DFT results

NaMnO₂ (P2₁/c); r2SCAN+U; largest local moment: 3.33 Bohr magnetons; μ_0M_s: 0.00 T; energy by which FM order is favored over the best competing order: -22 meV per magnetic atom; vs observed: NaMnO2 (C2/m): ordered moment 2.92 μB (for Mn)
CrIr₂O₆ (Pnnm); r2SCAN+rVV10; largest local moment: 2.11 Bohr magnetons; μ_0M_s: 0.00 T; spin polarization ratio at the Fermi energy (absolute value): 0.00 %; energy by which FM order is favored over the best competing order: -95.9 meV per magnetic atom
LiNiO₂ (I4₁/a); HSE; largest local moment: 0.86 Bohr magnetons; μ_0M_s: 0.00 T; energy by which FM order is favored over the best competing order: -1 meV per magnetic atom
CuCrSnSe₄ (Imma); r²SCAN; largest local moment: 2.91 Bohr magnetons; μ_0M_s: 0.00 T; energy by which FM order is favored over the best competing order: -16 meV per magnetic atom
CaNiScO₄ (P2₁/c); r2SCAN+U (remark: the magnetic order is undecided); largest local moment: 1.16 Bohr magnetons; μ_0M_s: 0.00 T; energy by which FM order is favored over the best competing order: 0.0 meV per magnetic atom
Sr2AgF7 (P21/c); r²SCAN; largest local moment: 0.94 Bohr magnetons; μ_0M_s: 0.00 T; energy by which FM order is favored over the best competing order: -1 meV per magnetic atom
Fe2O3 (P-6m2); r2SCAN+U; largest local moment: 3.63 Bohr magnetons; μ_0M_s: 0.00 T; energy by which FM order is favored over the best competing order: -354 meV per magnetic atom; vs observed: Fe2O3 (α, corundum, R-3c): ordered moment 5 μB (for Fe, approximate, neutron diffraction); Fe2O3 (γ): saturation magnetisation 0.524 T (298 K)
La₂Th₂Pu (I4/mmm); r2SCAN+rVV10; largest local moment: 5.95 Bohr magnetons; μ_0M_s: 0.48 T; spin polarization ratio at the Fermi energy (absolute value): 46 %; energy by which FM order is favored over the best competing order: 104.1 meV per magnetic atom
CrRuO5 (Imm2); r2SCAN+rVV10; largest local moment: 1.31 Bohr magnetons; μ_0M_s: 0.00 T; spin polarization ratio at the Fermi energy (absolute value): 0.00 %
FeCoAg₂ (P4/nmm); r²SCAN (remark: the magnetic order is undecided); largest local moment: 3.09 Bohr magnetons; μ_0M_s: 0.96 T; spin polarization ratio at the Fermi energy (absolute value): 14 %; energy by which FM order is favored over the best competing order: 0.0 meV per magnetic atom
VCu (P4/mmm); r²SCAN; largest local moment: 2.08 Bohr magnetons; μ_0M_s: 0.00 T; spin polarization ratio at the Fermi energy (absolute value): 0.00 %; energy by which FM order is favored over the best competing order: -178 meV per magnetic atom
V(AsO4)F (P212121); r2SCAN+U+rVV10; largest local moment: 0.80 Bohr magnetons; energy by which FM order is favored over the best competing order: 2 meV per magnetic atom